{"compound": "delafossite CuInO2", "system": "+2% equibiaxial strain in (0001)", "method": "revPBE", "remark": "doubtful: the gap is so narrow that the bands may be crossed or inverted", "calculated smallest direct gap [eV]": 0.397}
{"compound": "KF", "space_group": "Fm-3m, no. 225", "system": "pressure: 7.5 GPa", "experimental value": "KF (Fm-3m) at ambient pressure: optical gap = 9.8 eV (lowest absorption peak)", "method": "GW (G0W0 from PBE)", "calculated band gap [eV]": 10.68}
{"compound": "HfPtPd2Ge2", "space_group": "P2/m, no. 10", "system": "shear strain of +1.2% between the [100] and [010] directions", "method": "rev-vdW-DF2", "calculated band gap [eV]": 0.00}
{"compound": "PbGe3", "space_group": "P-4m2, no. 115", "system": "cell parameters taken from SnGe3", "method": "DFT-PBE", "density of states within about 0.2 eV of the Fermi level [states/eV per atom]": 0.114}
{"compound": "ZrSn3S8", "space_group": "P-3m1", "method": "rVV10", "density [g/cm³]": 4.152, "mean distance to the nearest neighbour [Å]": 2.614, "lattice constant a [Å]": 3.730, "lattice constant c [Å]": 23.35, "mean distance from the S site to its 3 nearest neighbours [Å]": 2.614}
{"compound": "layered hexagonal AlN", "experimental value": "AlN (P63mc): volume = 10.43 Å³/atom (diffraction)", "method": "SevenNet-l3i5 (machine-learned potential)", "volume [Å³ per atom]": 9.9}
{"compound": "HfTiSe4", "space_group": "Cmmm, no. 65", "method": "PET-OMat-S (machine-learned potential)", "volume [Å³ per atom]": 24.7}
{"compound": "ZrSSe", "system": "freestanding sheet, cell parameters taken from TiSSe", "method": "DFT-PBEsol", "remark": "doubtful", "work function [eV]": 5.49}
{"compound": "Ge3Si", "space_group": "P-3m1", "method": "Tersoff (force field)", "lowest optical phonon at the zone centre (negative if imaginary) [cm⁻¹]": 74.22}
{"compound": "AgSbBr4", "space_group": "P2/m, no. 10", "system": "pressure: 1 GPa", "method": "PBE0@PBE", "calculated band gap [eV]": 2.74}
{"compound": "Sr4CoNbO8", "space_group": "Cmmm, no. 65", "method": "PBE+U", "lattice constant a [Å]": 5.517, "lattice constant b [Å]": 12.79, "lattice constant c [Å]": 5.499}
{"compound": "A-type Y2O3", "experimental value": "Y2O3 (Ia-3): volume = 14.91 Å³/atom (diffraction)", "method": "r2SCAN+D3(BJ)", "volume [Å³ per atom]": 13.4}